First-principles data

Experiment gives AgInO2 (R-3m) at ambient pressure a volume of 14.63 Å³/atom (diffraction).
Q: What does PET-OMat-S+D3(BJ) (machine-learned potential) give for delafossite AgInO2 (R-3m, rhombohedral) (under 8 GPa)?
A: The volume per atom is 14.1 Å3/atom.